WC gives Rh3Ge [Pm-3m] an electronic DOS in a window of about ±0.2 eV centered on the Fermi energy of 1.254 states/eV per atom and a mean magnitude of the group velocity on the Fermi surface of 2.374 10⁵ m/s.
PBEsol gives HfTi3Si4 [Pmn21] (under biaxial strain of -0.5% in the (001) plane) (remark: doubtful: the average over energy may be far from the value at the Fermi level itself, and can even change the other way) an electronic DOS in a window of about ±0.4 eV centered on the Fermi energy of 0.354 states/eV per atom.
PBEsol gives InGa2P3 [P3m1] (under biaxial strain of +0.5% in the (0001) plane) a cell length a of 3.965 Å, a cell parameter along the c axis of 9.685 Å, a density ρ of 4.373 g/cm3, a mean distance to the closest neighbouring atom of 2.383 Å, a shortest Ga nearest-neighbour distance of 2.345 Å and a maximum distance from Ga to its first-shell neighbors of 2.406 Å.
PBEsol predicts that W3MoCrN5 [P3m1] (uniaxially strained by -1% along [0001]) has a theoretical band gap of 0.0 eV.
PBE gives WMo2 [Fmmm] (uniaxially strained by -2% along [010]) an electronic DOS in a window of about ±0.2 eV centered on the Fermi energy of 0.589 states/eV per atom, a strain energy per atom of 6.375 meV per atom and a stress along the uniaxial loading direction (positive for tension) of -6.441 GPa.
r2SCAN+rVV10 gives zinc-blende indium nitride an incompressibility of 142 GPa. Experimentally, InN (P63mc) has a bulk modulus of 126 GPa (powder).
PBE+U gives Lu2Ni2O5 [Pbam] a cell length a of 6.016 Å, a cell parameter along the b axis of 8.736 Å and a cell parameter along the c axis of 3.816 Å.
revPBE gives Ir2GeSi [Pmn21] (remark: doubtful: it includes the strain energy of another functional's geometry) a ΔEf of -0.4 eV/atom.